Calculated properties

formula	space group	case	method	volume per atom [Å³ per atom]	experimental value
barium zirconium lead oxide Ba₂ZrPbO₆	No. 225	-0.5% uniaxial deformation along [111]	vdW-DF-C09	15	-
SrAuSb	P-6m2	-1.6% uniaxial strain along [11-20]	DFT-PBEsol	27	unstrained SrAuSb (P63/mmc): volume = 27.40 Å³/atom (diffraction)